MACE-MPA-0 (machine-learned potential) gives CuHfZn₄ (space group P6/mmm, hexagonal) an atomic volume of 15.2 Å³/atom.

PBEsol gives Al₃Ga₅O₂₀Si₄ (space group P1, triclinic) (remark: doubtful: the cell isn't fully relaxed) an atomic volume of 11.4 Å³/atom.

WC predicts that CaCu₂In (space group Fm3̄m, cubic) has an atomic volume of 17.9 Å³/atom.

vdW-DF-cx gives SrPdAu4 (space group P-6m2) an atomic volume of 20.7 Å³/atom.

PBEsol gives CaK₂S₄Sn₂ (space group C2/m, monoclinic) (+1.2% biaxial strain parallel to (100)) an atomic volume of 30.3 Å³/atom.

PET-OMat-S (machine-learned potential) predicts that ilmenite cadmium metastannate has an atomic volume of 13.6 Å³/atom.

PBEsol predicts that potassium oxide (space group Pnma, orthorhombic) has an atomic volume of 19.8 Å³/atom. As measured, K2O (Fm-3m) has a volume of 22.22 Å³/atom (diffraction).

r2SCAN gives Co₃Ni₂Ru (space group P3m1, trigonal) an atomic volume of 11.3 Å³/atom.

LDA predicts that Hg₆MgTe₇ (space group R3m, rhombohedral) has an atomic volume of 33.5 Å³/atom.

PBEsol predicts that NbAl (space group P21/m) has an atomic volume of 16.4 Å³/atom.

BEEF-vdW gives CuAu2PdIn (space group P3m1) (remark: doubtful: this method may have relaxed the cell to another structure than the given one) an atomic volume of 19.3 Å³/atom.

BEEF-vdW predicts that AlSi₂SrZn₂ (space group P3̄m1, trigonal) has an atomic volume of 19.6 Å³/atom.

HISS gives HfZr₂ (space group P6/mmm, hexagonal) an atomic volume of 22.9 Å³/atom.

HSE06 gives Ag₂AuPdSc₂ (space group Amm2, orthorhombic) an atomic volume of 18.2 Å³/atom.

PBEsol gives PtAg5 (space group P4/mmm) an atomic volume of 16.3 Å³/atom.

HSE06+D3 predicts that B₂C₈HgN₈ (space group P3̄m1, trigonal) has an atomic volume of 16.7 Å³/atom.

MACE-MPA-0+D3(BJ) (machine-learned potential) predicts that Br₄CsCu₂Li (space group I222, orthorhombic) (+0.5% [100] uniaxial strain) has an atomic volume of 31.4 Å³/atom.

HSE06 gives O₈P₂SrTa (space group C2/m, monoclinic) (-2% biaxial strain parallel to (001)) an atomic volume of 13.5 Å³/atom.

PBEsol gives Al₂Se₃TeZn (space group P1, triclinic) an atomic volume of 25.2 Å³/atom.

r2SCAN predicts that C₄Ru₃W (space group R3m, rhombohedral) has an atomic volume of 11.8 Å³/atom.

PET-OMAD-S (machine-learned potential) predicts that Al₃NbPd₆Ta₂ (space group Cmmm, orthorhombic) has an atomic volume of 14.9 Å³/atom.

SevenNet-l3i5 (machine-learned potential) predicts that In3Ga2P2Sb3 (space group R3m) has an atomic volume of 29.7 Å³/atom.

r2SCAN gives Ga₃La₂Sr (space group P4/mmm, tetragonal) an atomic volume of 27.7 Å³/atom.

r2SCAN-L predicts that InMnPtRh (space group F4̄3m, cubic) has an atomic volume of 16.0 Å³/atom.

PET-OMat-S (machine-learned potential) gives Ga₃InP₂Sb₂ (space group R3m, rhombohedral) an atomic volume of 26.7 Å³/atom.

r2SCAN predicts that PtNiIrAl3 (space group P4mm) has an atomic volume of 13.2 Å³/atom.

PET-OMat-S (machine-learned potential) gives anticotunnite lithium oxide (+0.5% [010] uniaxial strain) an atomic volume of 7.9 Å³/atom. Experimentally, unstrained Li2O (Fm-3m) has a volume of 8.26 Å³/atom (diffraction).

mBEEF gives ordered Mg₀.₈Zn₀.₂Se (space group R3m, rhombohedral) an atomic volume of 25.6 Å³/atom.

HSE06 gives ordered MgS₀.₅Te₀.₅ (space group I4̄2d, tetragonal) an atomic volume of 27.6 Å³/atom.

r2SCAN gives ordered TiSe₀.₅S₀.₅ (space group Imma, orthorhombic) an atomic volume of 18.3 Å³/atom.

vdW-DF-cx predicts that monoclinic barium carbonate (space group P2₁/m, monoclinic) (at 4 gigapascals) has an atomic volume of 13.3 Å³/atom. Measurements on BaCO3 (Pnma) at ambient pressure find a volume of 15.23 Å³/atom (298 K, diffraction).

LDA gives Al₄Cu₂Rh (space group Cmmm, orthorhombic) an atomic volume of 13.9 Å³/atom.